{"compound": "NaSbSe2", "space_group": "R-3m", "system": "neutral Sb vacancy defect", "method": "r2SCAN+rVV10", "change in total cell magnetization due to one vacancy [μB]": 0.00}
{"compound": "Er2Mn2O7", "space_group": "Fd-3m", "method": "DFT-r2SCAN", "volume [A^3/atom]": 10.8, "observed": "volume = 10.94 Å³/atom (diffraction)"}
{"compound": "Sr3Ga3TaSi2O14", "space_group": "P321", "method": "DFT-HSE06", "calculated Eg [eV]": 5.84}
{"compound": "CaPtP", "space_group": "Pmc2_1", "method": "DFT-r2SCAN", "elongation of the crystal's equilibrium form": 1.09, "flatness of the Wulff polyhedron": 1.032, "area fraction of the dominant facet family in the Wulff shape [%]": 29, "average surface energy of the equilibrium crystal shape [J/m^2]": 1.19, "formation energy of a 5 nm nanoparticle [eV per atom]": -1.105, "equilibrium morphology sphericity": 0.95}
{"compound": "Ba3CaPb2O8", "space_group": "Pm", "system": "(010) surface", "method": "DFT-r2SCAN", "γ_surf [J/m^2]": 0.73}
{"compound": "CaPtZn", "space_group": "Pnma", "system": "(100) surface", "method": "DFT-r2SCAN", "γ_surf [J/m^2]": 1.04}
{"compound": "Cs3InF6", "space_group": "Fm-3m", "method": "r2SCAN+rVV10", "formation energy per atom [eV per atom]": -3.00}
{"compound": "Nb14S5", "space_group": "Pnma", "method": "DFT-r2SCAN", "shear modulus G [GPa]": 88, "Young's modulus of elasticity [GPa]": 230}
{"compound": "kesterite-type Ag2ZnGeS4", "method": "DFT-r2SCAN", "r2SCAN electronic dielectric constant": 6.48}
{"compound": "KOCN", "space_group": "Ima2", "method": "DFT-r2SCAN", "separation between the STH level and the top of the valence band [eV]": 1.83, "hole self-trapping energy [eV]": 0.73}
{"compound": "KCu3Te2", "space_group": "C2/m", "method": "r2SCAN+rVV10", "formation energy per atom [eV per atom]": -0.39}
{"compound": "BiSc6Se5", "space_group": "C2/m", "method": "DFT-r2SCAN", "formation energy per atom [eV per atom]": -1.62}
{"compound": "GaAs3O6", "space_group": "Cmc2_1", "system": "(010) surface", "method": "the study of adsorption in HSE06 (starting from r2SCAN+U's structures)", "adsorption energy E_ads of CO calculated with the HSE06 hybrid functional [eV]": -0.09}
{"compound": "BaSb2P", "space_group": "C2/m", "method": "r2SCAN+rVV10", "incompressibility [GPa]": 36}
{"compound": "NaYTe4", "space_group": "P4/nbm", "method": "r2SCANh", "formation energy per atom [eV per atom]": -1.06}
{"compound": "stannite Cu2HgSnSe4", "space_group": "I-42m", "system": "S in an interstitial position", "method": "the study of a defect (r2SCAN, against HSE06's band edges)", "ΔEf of the defect at midgap under optimal growth conditions for its formation [eV]": 1.97, "interstitial E_f at EF = Eg/2 (elemental chemical potential) [eV]": 1.44}
{"compound": "Eu3InO", "space_group": "Pm-3m", "system": "(210) surface", "method": "r2SCAN+rVV10", "vacuum work function [eV]": 2.74}
{"compound": "YMn2Si2", "space_group": "I4/mmm", "method": "DFT-r2SCAN", "net spin moment [μ_B/atom]": 0.00}
{"compound": "Ho6Cu2In", "space_group": "Immm", "method": "DFT-r2SCAN", "volume [A^3/atom]": 25.6}
{"compound": "Mg4Ti5TaO16", "space_group": "P1", "method": "DFT-r2SCAN", "volume [A^3/atom]": 11.1}
{"compound": "Dy2TeS2", "space_group": "Immm", "method": "DFT-r2SCAN", "effective hole mass mh* along the direction of largest mass [m_e]": 1.81, "VB1–VB2 splitting at the VBM [eV]": 0.38, "minimum splitting between the top two valence bands near the VBM [eV]": 0.27, "depth of the highest opposite-spin valence state below the valence band maximum [eV]": 0.00}
{"compound": "Sc3Ga5O12", "space_group": "Ia-3d", "method": "DFT-HSE06", "calculated direct band gap [eV]": 5.45, "calculated band gap including spin-orbit coupling [eV]": 5.44}
{"compound": "Ta4WMn", "space_group": "P4/mmm", "method": "DFT-r2SCAN", "net spin moment [μ_B/atom]": 0.00}
{"compound": "Bi3GaS6", "space_group": "Cmc2_1", "system": "neutral Bi vacancy defect", "method": "DFT-r2SCAN", "change in total cell magnetization due to one vacancy [μB]": 1}
{"compound": "hexagonal RbMgF3", "method": "r2SCAN+U, scaled to measurement", "Mn²⁺ emission energy (r2SCAN+U) [eV]": 2.10}
{"compound": "CaGa2S4", "space_group": "P2_1/c", "system": "Be substitutional on Ga", "method": "the study of a defect (r2SCAN, against HSE06's band edges, with one trapped carrier's self-interaction removed)", "ΔEf of the defect at midgap under optimal growth conditions for its formation [eV]": 0.06}
{"compound": "MgZn2-type UNi2", "system": "(10-10) surface", "method": "DFT-r2SCAN", "γ_surf [J/m^2]": 1.81}
{"compound": "La2CuAl", "space_group": "P2_1/m", "method": "DFT-r2SCAN", "density [g/cc]": 5.68, "ΔE vs. competing phases [meV atom⁻¹]": 27, "cohesion energy [eV per atom]": 4.12, "DOS at the Fermi level [per eV per atom]": 0.52}
{"compound": "In5As3Se3", "space_group": "Pmm2", "method": "r2SCAN+rVV10", "volume [A^3/atom]": 29.1}
{"compound": "BaMgBiF", "space_group": "P4/nmm", "method": "DFT-HSE06", "calculated Eg [eV]": 1.50, "observed": "band gap = 0.9 eV (LaOAgS-type (1111) tetragonal, powder, diffuse reflectance)"}
{"compound": "Pr2HgO2", "space_group": "I4/mmm", "method": "DFT-r2SCAN", "remark": "4f levels left out", "calculated Eg [eV]": 0.00}
{"compound": "La3IrGe2", "space_group": "Pnma", "system": "(100) surface", "method": "DFT-PBEsol", "γ_surf [J/m^2]": 0.98}